Simulation summary

formula & symmetry & method & volume [Å³ per atom] & observed \\
\hline
HfNi2Ga & Fm-3m & PBEsol & 13.5 & volume = 13.81 Å³/atom (diffraction) \\
GaVO$_4$ & Cmcm, #63 & CHGNet 0.3.0 (machine-learned potential) & 12.1 & - \\
Hf4Nb3WC6 & P1 & PBEsol & 12.9 & - \\
Mg$_3$Y$_3$IrPt$_2$ & P$\bar{6}$2m, #189 & PBEsol & 20.6 & - \\
PbCuAsF & P4/nmm, #129 & PET-MAD-S 1.6 (machine-learned potential) & 18.2 & - \\
Mg5Sb & Cmmm & r2SCAN & 22.6 & - \\
Fe$_6$Co$_5$Ni & P$\bar{3}$m1, #164 & PBEsol & 11.0 & - \\
Cs$_2$GeBr$_5$I & I4mm, #107 & HSE06 & 38.5 & - \\
Co$_2$Ni$_2$PdPt$_5$Cu$_6$ & P1, #1 & EAM (force field) & 12.7 & - \\
Ba2N & R-3m & r2SCAN & 35.5 & volume = 35.03 Å³/atom (293 K, diffraction) \\
Co$_5$Al$_2$Ga$_4$ & Imm2, #44 & PBEsol & 12.1 & - \\
Ba6Se5 & C2/m & PET-OMAD-S (machine-learned potential) & 37.9 & - \\
Co$_2$PtNi$_2$Al$_5$ & P4/mmm, #123 & r2SCAN & 12.1 & - \\
TiPtCu$_2$ & P2$_1$/m, #11 & PBEsol & 13.4 & - \\
Ca$_4$GeTe$_5$ & I4/mmm, #139 & r2SCAN & 31.5 & - \\
AuAg$_6$In$_2$ & C2/m, #12 & LDA & 17.2 & - \\
MnFe$_2$Ni & P4mm, #99 & PET-OMat-S (machine-learned potential) & 10.8 & - \\
MgCd$_3$Sc$_6$Ag$_2$ & I4mm, #107 & PBEsol & 20.7 & - \\
In$_6$Se$_3$S$_5$ & Cm, #8 & PBEsol & 24.9 & - \\
RbKScSbTe$_4$ & P2/m, #10 & mBEEF & 35.6 & - \\
ScAg$_8$ & I4/mmm, #139 & PBEsol & 17.1 & - \\
CaLa$_5$Au$_6$ & Immm, #71 & MACE-MPA-0 (machine-learned potential) & 26.7 & - \\
La$_6$Hf$_2$Sc & Immm, #71 & r2SCAN & 31.2 & - \\
Y$_4$CBiSb & Cmcm, #63 & HSE06 & 26.0 & - \\
Rb$_2$PoBr$_6$ & Fm$\bar{3}$m, #225 & r2SCAN & 36.7 & - \\
SrV$_2$O$_6$ & C2/c, #15 & PET-OMat-S (machine-learned potential) & 18.7 & SrV2O6 (Pnma): volume = 12.49 Å³/atom (diffraction) \\
AlGa$_3$N$_3$P & Pm, #6 & r2SCAN & 13.2 & - \\
Y$_2$CoRh$_3$B$_4$C$_2$ & C222, #21 & PBEsol & 11.6 & - \\
Sr2VN3 & C2/c & HSE06 & 16.0 & - \\
B$_5$P$_2$AsSb$_2$ & P1, #1 & PET-MAD-S 1.6 (machine-learned potential) & 14.3 & - \\
Cu8Ni4InSn3 & I4mm & PBEsol & 13.3 & - \\
Ba$_3$Bi$_2$S$_8$ & P$\bar{3}$m1, #164 & MS1 & 30.8 & - \\